MACE-MPA-0 (machine-learned potential) predicts that a Bi_{Te} center (next to 4 Pb and 2 Sn) in SnPb₃Se₂Te₂ (space group P1, triclinic) (sublattice concentration 1/8) has a substitution energy of 1.2 eV.
PBEsol+D3 predicts that Al₂GaIn₂Sb₅ (space group I4̄m2, tetragonal) has a calculated smallest direct gap of 0.324 eV.
r²SCAN+SOC predicts that a neutral Zr_{Sb} center (site 1 of 2) in Pd₄Zr₃Sb₄ (space group I4̄2m, tetragonal) (pure-element reservoirs, 33-atom supercell) (remark: doubtful: it includes the strain energy of another functional's geometry) has a defect formation energy of 3.7 eV.
BLYP predicts that BaCaAl4O8 (space group Pm) (remark: doubtful) has a mean electron mass of 1.38 m_e.
PBEsol predicts that a (001) slab of InRh₂Ta₂ (ca. 8 Å thick, in the ordered crystal's own setting) has a lattice constant a of 3.144 Å, a mean distance to the nearest neighbour of 2.658 Å and a height between the outermost atoms of 6.444 Å.
HSE06 predicts that the (10-10) surface of Hf3AuCu2Zn3 (space group P-62m) (6.0 Å film) has a work function of 3.9 eV.
HSE06 predicts that a Bi₂Ni₂ZrMg(110) slab (space group I4̄2d, tetragonal) (4.4 Å thick film) has a calculated band gap of 0.7 eV.
r²SCAN+SOC gives MgHfBi (space group P4/nmm) an energy of formation of -0.3 eV/atom.
HSEsol predicts that the (100) surface of V5Al3 (space group I-4m2) (9.2 Å film) has a density of states within about 0.2 eV of the Fermi level of 0.503 states/eV per atom.
PBEsol predicts that Cu₂Ag₂EuSrGe₄ (space group C222, orthorhombic) has a net moment of 0.7 μB/atom.
PBEsol predicts that a neutral La_{Pt} center (site 1 of 2) in SnPt₂La₅ (space group Fmmm, orthorhombic) (32-site supercell) has a density of states within about 0.4 eV of the Fermi level of 1.062 states/eV per atom.
optB88-vdW predicts that a neutral V_{W} center (next to 4 Mo and 4 W) in MoW₂Ta (space group Pmmm, orthorhombic) (32-site supercell) has a density of states within about 0.4 eV of the Fermi level of 0.605 states/eV per atom.
r²SCAN+SOC gives a Sc₃AsS₂(101̄0) slab (space group P3̄m1, trigonal) (9.6 Å thick film) a work function of 3.6 eV.
r2SCAN predicts that an Al_{Ge} center (next to 6 Cu and 3 Rh) in RhCuGe (space group P6̄2m, hexagonal) (sublattice concentration 1/9) has a lattice constant a of 6.634 Å, a lattice constant c of 3.250 Å, a mean distance from the doped site to its 9 nearest neighbours of 2.554 Å and a change in volume per atom of -0.601 %.
HSE06 gives GaAlCa₂As₂O₂ (space group Cm, monoclinic) a volume of 19 Å³/atom.
HSE06 predicts that Mg2VRh5B2 (space group P4/mbm) has a density of states within about 0.4 eV of the Fermi level of 0.248 states/eV per atom, a spin polarisation near the Fermi level of 11.02 % and a largest spin moment on one atom of 1.325 μB.
HSE06 predicts that Ru₂YAsP (space group Fmm2, orthorhombic) has a density of states within about 0.4 eV of the Fermi level of 0.270 states/eV per atom.
HSE06 predicts that a Ga_{In} center in InNi₄Pd (space group F4̄3m, cubic) (sublattice concentration 1/4) has a density of states within about 0.4 eV of the Fermi level of 0.582 states/eV per atom.
HISS predicts that a sheet of Hf3SnS8 (space group P2/m) (1 layer) has a mean electron mass of 0.33 m_e.
rev-vdW-DF2 predicts that Sb₂OSSe (space group C2/m, monoclinic) has a mean electron mass of 0.27 m_e.
r²SCAN+rVV10 predicts that a neutral V_{P} center (site 8 of 8) in Al₄Ga₃InP₈ (space group R3m, rhombohedral) (pure-element reservoirs, 48-atom supercell) has a defect formation energy of 2.4 eV.
TM predicts that AgSr₂LiO₄ (space group P4/mmm, tetragonal) has a calculated widest gap near the Fermi level of 0.839 eV and a calculated gap between filled and empty levels of 0.839 eV.
PBEsol+DMFT gives a neutral Ni vacancy in Pd2Ni (space group I4/mmm) (27-atom cell) a largest lasting moment of a d shell in the paramagnet of 0.756 μB and a largest instantaneous moment of a d shell of 1.064 μB.
r2SCAN predicts that Ga-III (space group I4/mmm) has a volume of 18 Å³/atom. As measured, Ga (Cmcm) has a volume of 18.63 Å³/atom (220 K, diffraction).
HSE06 predicts that a 2D sheet of YHBrI (remark: doubtful) has an electron affinity of 2.3 eV.
TASK gives Pb₄SSe₃ (space group P2₁/m, monoclinic) a calculated smallest direct gap of 1.415 eV.
PET-OMat-S (machine-learned potential) predicts that Pt₂LaGe (space group Cmcm, orthorhombic) has a shear modulus (Hill average) of 16.05 GPa, a Young's modulus (Hill average) of 45.97 GPa, a Poisson's ratio (Hill average) of 0.432, a longitudinal speed of sound in a polycrystal of 3.346 km/s, a transverse speed of sound in a polycrystal of 1.159 km/s and an elastic Debye temperature of 142.4 K.
r²SCAN+D3(BJ)+SOC predicts that a cubic AlNaCs₂F₆(110) slab (12.1 Å thick film) (remark: doubtful: it includes the strain energy of another functional's geometry) has a surface energy of 0.5 J/m2.
r2SCAN gives Pd substituting for Ni in Rh2PtNi (space group P4/mmm) (1 in 8) a density of states within about 0.4 eV of the Fermi level of 1.155 states/eV per atom, a spin polarisation near the Fermi level of -31.36 %, a net spin moment of the cell of 17.64 μB and a largest spin moment on one atom of 1.053 μB.
r2SCAN gives a neutral V_{F} center in RuK₂F₆ (space group P3̄m1, trigonal) (27-site supercell) (remark: doubtful) a net spin moment of the cell of 7 μB and a largest spin moment on one atom of 1.943 μB.
HSE06 predicts that the (11-20) surface of MgBiO3 (space group R-3) (5.6 Å film) has an electron affinity of 4.5 eV.
rev-vdW-DF2 predicts that Ti₂HfS₃Se₃ (space group Cm, monoclinic) has a calculated band gap of 0.0 eV.